Calculated properties

L10 titanium monoaluminide, 8 GPa by LDA -> volume 14.5 Å³ per atom
GaYN₂ in No. 115 by PBE -> volume 14.9 Å³ per atom
hexagonal diamond Si in P63/mmc by modified Tersoff (force field) -> volume 20.1 Å³ per atom; vs observed: Si (Fd-3m): volume 20.02 Å³/atom (diffraction)
L12 SnPd₃ in No. 221 by LDA -> volume 15.3 Å³ per atom; vs observed: volume 15.61 Å³/atom (diffraction)
ReW in No. 221 by SevenNet-l3i5 (machine-learned potential) -> volume 15.5 Å³ per atom
zinc-blende gallium monoarsenide, 2 GPa by Tersoff (force field) -> volume 22.0 Å³ per atom; vs observed: GaAs (F-43m) at ambient pressure: volume 22.59 Å³/atom (diffraction)
lanthanum(III) phosphate in No. 141 by PET-OMAD-S (machine-learned potential) -> volume 13.9 Å³ per atom; vs observed: LaPO4 (P21/c): volume 12.79 Å³/atom (diffraction)
boron nitride in No. 216 by LDA -> volume 5.8 Å³ per atom; vs observed: volume 5.91 Å³/atom (diffraction)
B4 zinc monoxide, (0001)-plane biaxial strain: -1% by PW91 -> volume 12.2 Å³ per atom; vs observed: unstrained ZnO (P63mc): volume 11.90 Å³/atom (293 K, diffraction)
Ni3InN in Pm-3m by MACE-MPA-0 (machine-learned potential) -> volume 11.7 Å³ per atom
rock-salt YS in Fm-3m by LDA -> volume 19.8 Å³ per atom; vs observed: volume 20.65 Å³/atom (diffraction)
Pd3Pb in Pm-3m by LDA -> volume 16.0 Å³ per atom; vs observed: volume 16.16 Å³/atom (diffraction)
B1 lanthanum monosulphide, (001)-plane biaxial strain: -1.6% by r²SCAN -> volume 24.8 Å³ per atom; vs observed: unstrained LaS (Fm-3m): volume 25.08 Å³/atom (diffraction)
thallium bismuth diselenide in No. 166 by PBEsol -> volume 28.8 Å³ per atom
alpha-dilithium oxide, (111)-plane biaxial strain: +1.2% by r²SCAN -> volume 8.1 Å³ per atom; vs observed: unstrained Li2O (Fm-3m): volume 8.23 Å³/atom (diffraction)
rhombohedral yttrium oxide fluoride by PBEsol -> volume 12.8 Å³ per atom; vs observed: volume 13.10 Å³/atom (diffraction)
bcc elemental tantalum, (001)-plane biaxial strain: +0.5% by PBEsol -> volume 17.7 Å³ per atom; vs observed: unstrained Ta (Im-3m): volume 18.06 Å³/atom (diffraction)
AlBAs₂ in No. 115 by PET-OMat-S+D3(BJ) (machine-learned potential) -> volume 18.0 Å³ per atom
NbTaC₂ in No. 123, (1,1) superlattice by MACE-MPA-0 (machine-learned potential) -> volume 11.3 Å³ per atom
inverse perovskite Sr₃NSb, 2 GPa by PET-OMat-S (machine-learned potential) -> volume 27.3 Å³ per atom
Al₂GaPN₄ in No. 121 by PBEsol -> volume 11.0 Å³ per atom
CdHgSe2 in P-4m2 by PBEsol -> volume 28.6 Å³ per atom
WRuSi in F-43m by PBEsol -> volume 16.0 Å³ per atom
zinc-blende ZnS, (001)-plane biaxial strain: -3% by PET-OMat-S (machine-learned potential) -> volume 19.6 Å³ per atom; vs observed: unstrained ZnS (F-43m): volume 19.09 Å³/atom (diffraction)